- Li2PdTeO6 (space group R3), As substituting for Te, 1 in 4: PET-OMat-S (machine-learned potential) substitution energy 0.21 eV
- Rb$_2$MnCl$_6$ (space group Fm$\bar{3}$m, no. 225): r2SCAN calculated widest gap near the Fermi level 1.322 eV, calculated gap between filled and empty levels 1.322 eV
- stannite Cu$_2$CdSnS$_4$, Pd dopant on a Cu site (PdCu), sublattice concentration 1/8: r2SCAN lattice constant a 5.581 Å, lattice constant c 10.98 Å, mean distance from the doped site to its 4 nearest neighbours 2.403 Å, change in volume per atom 0.876 %
- Y$_3$ScO (space group Pm$\bar{3}$m, no. 221), neutral interstitial Sc (Sc$_\text{i}$), 35-atom supercell, referenced to the pure elements: HSE06 (remark: doubtful: it includes the strain energy of another functional's geometry) formation energy 3.28 eV
- W$_2$Mo$_2$P$_5$As$_3$ (space group Cm, no. 8), neutral As vacancy (VAs) (next to 2 Mo, 1 P and 1 W), 36-atom supercell, referenced to the pure elements: r2SCAN+SOC (remark: doubtful: it includes the strain energy of another functional's geometry) formation energy 2.96 eV
- PdNi$_4$, slab cut parallel to the (110) plane, thickness ≈ 8 Å, indexed as {210} in the underlying cubic cell, Co substituted for the outermost Ni: HSE06 density of states within about 0.2 eV of the Fermi level 0.287 states/eV per atom, spin polarisation near the Fermi level -24.14 %, largest spin moment on one atom 2.129 μB
- BaCaZn, slab cut parallel to the (100) plane, roughly 14 angstroms thick, using the ordered phase's crystallographic axes, outermost calcium atoms replaced by magnesium: PBEsol density of states within about 0.2 eV of the Fermi level 1.002 states/eV per atom
- BiBr (space group P$\bar{1}$, no. 2): GW (G0W0@r2SCAN) calculated widest gap near the Fermi level 1.198 eV, calculated gap between filled and empty levels 1.198 eV; vs measured: BiBr (C2/m): band gap = 0.22 eV (infrared absorption at room temperature)
- W3SeS4Te (space group Cm): LC-ωPBE calculated band gap 5.42 eV
- O3-LiMoO$_2$, (10$\bar{1}$0)-oriented surface, thickness t = 8.0 Å: r2SCAN mean distance to the nearest neighbour 1.950 Å, distance between the film's outermost nuclei 7.694 Å, shortest distance between two atoms 1.738 Å
- PtAgBi6 (space group R-3), neutral Pt-on-Ag antisite, 32-atom cell: HSE06 (remark: doubtful) density of states within about 0.4 eV of the Fermi level 0.395 states/eV per atom
- BaGa$_2$Se$_4$ (space group Cccm, no. 66): r2SCAN lattice constant a 6.299 Å, lattice constant b 11.40 Å, lattice constant c 11.46 Å